First-principles data

* Si$_{4}$CGe$_{3}$ (C2), $\mathrm{C_{i}}$[0], calculated in a cell of 64 atoms: hybrid DFT (HSE06) computed widest gap near the Fermi level 0.733 eV, computed gap between filled and empty levels 0.733 eV
* Bi2O2Te (I4/mmm), Ge substituting for Te, 1 in 5: sX-LDA computed widest gap near the Fermi level 0.226 eV, computed gap between filled and empty levels 0.226 eV
* CdZnO2 (R3m), neutral Zn-on-Cd antisite (site 2 of 2), 32-atom cell: CAM-B3LYP computed widest gap near the Fermi level 4.335 eV, computed gap between filled and empty levels 4.335 eV
* chalcopyrite zinc germanium phosphide (I-42d), $\mathrm{Se_{Zn}}$, 1/8 substitution: AK13 computed widest gap near the Fermi level 1.360 eV, computed gap between filled and empty levels 1.360 eV [expt.: undoped ZnGeP2 (I-42d): band gap = 2.05 eV (experimental pseudodirect gap quoted from Landolt-Börnstein)]
* YMg7C8N16 (C2/m), middle pair: hybrid DFT (HSE06) (remark: doubtful) computed widest gap near the Fermi level 2.369 eV
* CuCoMgO$_{4}$ (Imma), $\mathrm{V_{O}}$[0] (4-fold site), calculated in a cell of 28 atoms: HISS computed widest gap near the Fermi level 1.570 eV, computed gap between filled and empty levels 1.570 eV, net spin moment of the cell 8 μB, largest spin moment on one atom 1.756 μB
* alpha-sodium monouranate, $\mathrm{N_{O}}$ (5-fold site), 12.5% N doping: AM05+U computed widest gap near the Fermi level 2.077 eV, computed gap between filled and empty levels 0.108 eV
* Sn$_{6}$SiO$_{8}$ (I-4m2), $\mathrm{Pb_{Sn}}$, 1/12 substitution: DFT (PBEsol) computed widest gap near the Fermi level 1.184 eV, computed gap between filled and empty levels 1.184 eV
* Cr$_{3}$KS$_{5}$ (C2/m), $\mathrm{V_{S}}$[0] (site 4 of 5), calculated in a cell of 36 atoms: TASK (remark: not the ground state) computed widest gap near the Fermi level 0.271 eV, computed gap between filled and empty levels 0.000 eV
* Ga$_{2}$InP$_{3}$ (P2), $\mathrm{V_{Ga}}$[0] (site 3 of 3), calculated in a cell of 24 atoms: DFT (r2SCAN) computed widest gap near the Fermi level 1.386 eV, computed gap between filled and empty levels 0.000 eV
* reidite (ZrSiO4) (I41/a), Sn substituting for Si, 1 in 4: DFT (r2SCAN) computed widest gap near the Fermi level 4.444 eV, computed gap between filled and empty levels 4.444 eV [expt.: undoped ZrSiO4 (amorphous): band gap = 6.0 eV]
* AlGa$_{3}$In$_{4}$P$_{8}$ (Pm): hybrid DFT (HSE06) computed widest gap near the Fermi level 1.800 eV, computed gap between filled and empty levels 1.800 eV
* SnZrS$_{4}$ (C2/m): DSH computed widest gap near the Fermi level 2.051 eV, computed gap between filled and empty levels 2.051 eV
* CsMnO6At (P312), neutral Li interstitial, 27-atom cell: hybrid DFT (HSE06) (remark: doubtful) computed widest gap near the Fermi level 1.264 eV
* AlGa$_{2}$Sc$_{2}$N$_{5}$ (C2/m), $\mathrm{O_{i}}$[0], calculated in a cell of 30 atoms: DFT (LDA) computed widest gap near the Fermi level 1.364 eV, computed gap between filled and empty levels 1.364 eV
* Hg$_{2}$Cd$_{2}$SSe$_{3}$ (P3m1), $\mathrm{V_{Se}}$[0] (site 2 of 3), calculated in a cell of 32 atoms: HISS computed widest gap near the Fermi level 1.722 eV, computed gap between filled and empty levels 1.722 eV
* InAg$_{5}$F$_{8}$ (I-4), $\mathrm{V_{Ag}}$[0] (4-fold site), calculated in a cell of 28 atoms: hybrid DFT (HSE06) (remark: doubtful) computed widest gap near the Fermi level 2.178 eV
* calcium hydride iodide, 2D sheet: SCAN computed widest gap near the Fermi level 4.336 eV, computed gap between filled and empty levels 4.336 eV
* ordered Ge$_{0.75}$Si$_{0.25}$ (P3), $\mathrm{Sb_{Si}}$ (site 1 of 3), 11.1% Sb doping: r2SCAN+SOC computed widest gap near the Fermi level 0.242 eV, computed gap between filled and empty levels 0.000 eV
* BiIrSc$_{2}$O$_{8}$ (Cmmm): DFT (r2SCAN) (remark: not the ground state) computed widest gap near the Fermi level 0.372 eV, computed gap between filled and empty levels 0.372 eV
* ordered Mg$_{0.5}$Zn$_{0.5}$O (P2/m), $\mathrm{Se_{O}}$ (next to 4 Mg and 2 Zn), 1/16 substitution: DD-r2SCANH computed widest gap near the Fermi level 3.880 eV, computed gap between filled and empty levels 3.880 eV [expt.: Mg0.5Zn0.5O (alloy, P63mc): band gap = 4.5 eV (film)]
* Al$_{2}$Ru (I4/mmm): HISS+SOC computed widest gap near the Fermi level 0.727 eV, computed gap between filled and empty levels 0.727 eV [expt.: Al2Ru (Fddd): band gap = 0.3 eV (polycrystal, 95% dense, Arrhenius fit of resistivity above 500 K)]
* HgCd$_{2}$Se$_{2}$Te (Cm), $\mathrm{As_{Se}}$ (site 3 of 4), 1/12 substitution: hybrid DFT (HSE06) computed widest gap near the Fermi level 0.741 eV, computed gap between filled and empty levels 0.000 eV
* 6H-silicon carbide, $\mathrm{Au_{Si}}$ (site 3 of 3), 1/24 substitution: DFT (LDA) (remark: doubtful: the moment doesn't fit the electron count, so bands are partly filled on this k-mesh) computed widest gap near the Fermi level 0.660 eV, computed gap between filled and empty levels 0.000 eV [expt.: undoped SiC (6H, P63mc): band gap = 3.0 eV (UV-Vis-NIR transmission)]
* NbVO5 (Pnma), Ge substituting for Nb, 1 in 4: DFT (PBEsol) computed widest gap near the Fermi level 2.012 eV, computed gap between filled and empty levels 0.000 eV
* MnTlSbI$_{6}$ (P312): hybrid DFT (HSE06) computed widest gap near the Fermi level 2.694 eV, computed gap between filled and empty levels 2.694 eV, largest spin moment on one atom 4.698 μB
* AlGaAg$_{2}$Se$_{4}$ (I-4), $\mathrm{V_{Al}}$[0], calculated in a cell of 32 atoms: DFT (r2SCAN) computed widest gap near the Fermi level 1.323 eV, computed gap between filled and empty levels 0.000 eV
* AlGaCu$_{2}$Se$_{4}$ (I-42m), $\mathrm{Sn_{Al}}$, 1/5 substitution: DFT (r2SCAN) computed widest gap near the Fermi level 0.313 eV, computed gap between filled and empty levels 0.000 eV [expt.: undoped CuAl0.5Ga0.5Se2 (alloy): band gap = 2.21 eV (single crystal, 10 K, from A exciton series, wavelength-modulated reflectivity)]
* Al$_{2}$Bi$_{2}$BaO$_{7}$ (R32), $\mathrm{As_{Bi}}$, 1/8 substitution: DFT (r2SCAN) computed widest gap near the Fermi level 3.719 eV, computed gap between filled and empty levels 3.719 eV
* BiCaS$_{2}$Br (C2/m), $\mathrm{As_{S}}$ (4-fold site), 1/12 substitution: CAM-B3LYP (remark: doubtful) computed widest gap near the Fermi level 4.127 eV
* PbCuYS$_{3}$ (Pnma): SOGGA computed widest gap near the Fermi level 1.552 eV, computed gap between filled and empty levels 1.552 eV
* CsCuC2 (P42/mmc), neutral Cu vacancy, 32-atom cell: r2SCAN+D3(BJ)-ATM computed widest gap near the Fermi level 1.853 eV, computed gap between filled and empty levels 0.000 eV